We ran PBEsol on AlBN<sub>2</sub> in P3m1 and found that its ε(0) is 9.9.
We ran HSEsol on an ultrathin sheet of FeInO<sub>2</sub>Cl<sub>2</sub> and found that its total magnetic moment per atom is 0.83 μB/atom.
We ran r2SCAN on WMoS<sub>3</sub>Se in P3m1 (remark: doubtful: it includes the strain energy of another functional's geometry) and found that its E<sub>f</sub> is -0.87 eV atom⁻¹.
When ordered Zr<sub>0.4</sub>Ti<sub>0.6</sub>N in C2/m is calculated with MACE-MPA-0 (machine-learned potential), the volume is 10.7 Å³ per atom.
When lithium indium telluride in R3m is calculated with LAK, the computed band gap is 0.69 eV. Experimentally, LiInTe2 (chalcopyrite, I-42d) has a band gap of 1.46 eV.
When Ta<sub>3</sub>Sn in Pm-3n is calculated with PBEsol, the E<sub>f</sub> is -0.08 eV atom⁻¹.
When Ag3TaSe2Te2 in Cmm2 is calculated with HSE03, the computed band gap is 1.80 eV.
We ran PBE on potassium hexafluorotitanate in P-3m1 (remark: doubtful) and found that its directionally averaged hole effective mass (harmonic mean) is 5.978 m_0.
When shandite-type Ni3Sn2S2 in R-3m (at 5 GPa) is calculated with PBEsol, the a-axis length is 5.310 Å, the unit cell dimension c is 12.89 Å, the mass density is 7.556 g/cm3, the mean distance to the closest neighbouring atom is 2.299 Å, the shortest S–neighbor distance in the first coordination shell is 2.160 Å and the maximum first-shell S–neighbour separation r<sub>max</sub> is 2.160 Å. Experimentally, Ni3Sn2S2 (R-3m) at ambient pressure has a = 5.459, c = 13.169 Å (diffraction). Experimentally, Ni3Sn2S2 (rhombohedral, R-3m) at ambient pressure has a density of 6.97 g/cm³ (calculated from X-ray cell).
When Fe5NiTe6 in P-3m1 is calculated with r2SCAN (remark: doubtful: it includes the strain energy of another functional's geometry), the E<sub>f</sub> is 0.08 eV atom⁻¹.
We ran PET-OMat-S+D3(BJ) (machine-learned potential) on Al<sub>2</sub>NP in R3m ((0001) plane strained biaxially by -1%) and found that its wavenumber of the lowest-lying optical phonon at the Brillouin zone centre (negative if imaginary) is 166.4 cm-1.
When CuMgO2 in P3m1 is calculated with PBE, the E<sub>f</sub> is -1.52 eV atom⁻¹.
We ran PBE on Li<sub>2</sub>TaNbO<sub>6</sub> in R3 (+4.5% uniaxial deformation along [1-100], cell otherwise fixed) (remark: doubtful) and found that its directionally averaged hole effective mass (harmonic mean) is 2.063 m_0.
We ran optB88-vdW on InBN2 in R3m (at 5 GPa) and found that its electron band mass is 0.18 m_0.
We ran GFN1-xTB (tight binding) on GaB<sub>3</sub>P<sub>4</sub> in P-43m and found that its theoretical Vickers hardness (H<sub>v</sub>, empirical model) is 11.82 GPa, its polycrystalline longitudinal sound velocity is 8.429 km/s, its polycrystalline transverse sound velocity is 4.939 km/s and its Debye temperature from elastic wave velocities is 666.7 K.
When an ultrathin sheet of ordered Sn<sub>0.5</sub>Ge<sub>0.5</sub>Se (+2% uniaxial strain along the shortest lattice vector, other dimensions fixed) is calculated with HSE06 (remark: doubtful: the k-points may have missed a band edge, or a crossing of bands), the electron affinity is 3.53 eV.